First-principles data

compound; symmetry; case; functional; remark; result; experiment
molybdenum; -; -0.8% biaxial strain in the (110) plane; vdW-DF-cx; -; calculated bandgap energy 0.00 eV; unstrained Mo (Im-3m): band gap 0 eV (a metal, no gap)
In2AlN3; Pm; -; GGA-PBEsol; -; ΔEf -0.42 eV/atom; -
delafossite CuAlO2; R-3m; +1% uniaxial strain along [0001]; GGA-PBEsol; -; mean atomic volume 10.0 Å³ per atom; unstrained CuAlO2 (R-3m): volume 10.04 Å³/atom (diffraction)
Sn6Si3Ge; R3m; at 1.5 GPa; r2SCAN+SOC; -; calculated bandgap energy 0.00 eV; -
CrB-type HfAl; Cmcm; -; PET-OMat-S (machine-learned potential); -; mean atomic volume 19.0 Å³ per atom; -
VMoNi10; P-1; -; r²SCAN; -; mean atomic volume 10.9 Å³ per atom; -
Sc2PSe; C2/m; -; LDA; -; mean atomic volume 18.3 Å³ per atom; -
Cu2HgSnSe2Te2; Fmm2; -0.5% uniaxial strain along [010]; GGA-PBEsol; -; "N(E) within ~0.2 eV of EF 0.106 states/eV per atom; total energy per atom referenced to zero strain 0.098 meV per atom; uniaxial stress σ (positive in tension) -0.261 GPa"; -
Ti4MoCu3; P4/mmm; -; EAM (force field); -; "C44 82.93 GPa; Poisson's ratio (Voigt–Reuss–Hill average) 0.325; longitudinal sound velocity vl (polycrystalline) 5.395 km s⁻¹; polycrystalline shear wave velocity 2.746 km s⁻¹; θD from the mean sound velocity 369.6 K"; -
Hf3PtSe6Te2; P2/m; -; r²SCAN; doubtful: it includes the strain energy of another functional's geometry; ΔEf -1.18 eV/atom; -
titanium(II) telluride; Pnma; -; LDA; doubtful: it includes the strain energy of another functional's geometry; ΔEf -0.76 eV/atom; -
SrPbWO6; P312; -; r²SCAN; -; "density 6.990 g/cc; nearest-neighbor distance averaged over all atoms 2.027 Å; a 5.490 Å; unit-cell edge length c 5.230 Å; mean distance between the tungsten site and the 6 closest atoms 1.930 Å"; -
Ti3In3Al2; P-62m; -; SevenNet-l3i5 (machine-learned potential); -; "Voigt–Reuss–Hill shear modulus 34.15 GPa; Young's modulus (Voigt–Reuss–Hill average) 90.40 GPa; C11 122.3 GPa; C12 66.35 GPa; C13 69.03 GPa; C33 114.5 GPa"; -
ZrCuAl5; P4/mmm; -; PET-OMAD-S (machine-learned potential); -; mean atomic volume 16.4 Å³ per atom; -
GaAl2P2As; Imm2; -; AFQMC; -; E_coh per atom 3.991 eV/atom; -
3R-MoS2; R3m; +2% uniaxial strain along [1-100]; r2SCAN+D3(BJ); -; mean atomic volume 18.0 Å³ per atom; unstrained MoS2 (R3m): volume 17.61 Å³/atom (diffraction)
Rb2AgAuTe2; P-6m2; -; HSE; -; ΔEf -0.76 eV/atom; -
Mg3ZnO4; C2/m; +0.8% biaxial strain in the (010) plane; PET-OMat-S (machine-learned potential); -; "total energy per atom referenced to zero strain 1.345 meV per atom; mean in-plane stress (negative in compression) 2.684 GPa"; -
Ti2CrMn2Fe; C2/m; -; GGA-PBEsol; -; "N(E) within ~0.2 eV of EF 1.092 states/eV per atom; spin polarization around the Fermi energy 5.33 %; Voigt–Reuss–Hill shear modulus 75.53 GPa; Young's modulus (Voigt–Reuss–Hill average) 202.3 GPa; maximum spin magnetic moment on a single atom 1.070 μ_B; Poisson's ratio (Voigt–Reuss–Hill average) 0.339"; -
anatase TiO2; I41/amd; -; Buckingham (force field); -; mean atomic volume 11.3 Å³ per atom; volume 11.36 Å³/atom (diffraction)
distrontium silicate; Fddd; -; HSE; -; ΔEf -3.09 eV/atom; Sr2SiO4 (phase not stated): formation enthalpy -2304.5 kJ/mol (298 K)
gamma-molybdenum monocarbide; -; -; WC; -; "N(E) within ~0.2 eV of EF 0.213 states/eV per atom; ⟨vF⟩ 5.665 10⁵ m/s"; -
vacancy-ordered double perovskite rubidium hexachlorostannate(IV); Fm-3m; -; GGA-PBEsol; -; static dielectric constant ε0 7.6; -
zirconium(IV) telluride; P6_3mc; -; r2SCAN+D3(BJ); -; mean atomic volume 31.5 Å³ per atom; -